Calculated properties

MnMoP2 [P63/mmc] was studied in GGA-PBEsol, where its cell volume per atom equals 13.1 Å³ per atom. ScAgGa [P6_3/mmc] was studied in r²SCAN, where its cell volume per atom equals 18.4 Å³ per atom. LaYAgZn [F-43m] was studied in GGA-PBEsol, where its cell volume per atom equals 24.3 Å³ per atom. Ir3Te2 [R32] was studied in r²SCAN, where its cell volume per atom equals 20.1 Å³ per atom. Cd4Te3Se [P-43m] was studied in GGA-PBEsol, where its cell volume per atom equals 32.3 Å³ per atom. CsRb4Br5 [I4/mmm] was studied in PET-OMat-S (machine-learned potential), where its cell volume per atom equals 44.9 Å³ per atom. TaV3Ir2Co4 [Amm2] was studied in GGA-PBEsol, where its cell volume per atom equals 12.4 Å³ per atom. Within r²SCAN, LaIrAuGa2 [P4/nmm] is found to have a cell volume per atom of 19.9 Å³ per atom. Cs4NiO4 [C2/m] was studied in r²SCAN, where its cell volume per atom equals 23.5 Å³ per atom. Experiment gives CuMoO4 (P-1) a volume of 11.13 Å³/atom (diffraction). CuMoO4 [Cmcm] was studied in r2SCAN+rVV10, where its cell volume per atom equals 12.5 Å³ per atom. TaNbAu [P4/nmm] was studied in GGA-PBEsol, where its cell volume per atom equals 17.3 Å³ per atom. LaAg2AlIn [P4/mmm] was studied in MACE-MPA-0 (machine-learned potential) (remark: doubtful: it relaxed to a cell whose proportions differ from the given one's by over 8%), where its cell volume per atom equals 23.6 Å³ per atom.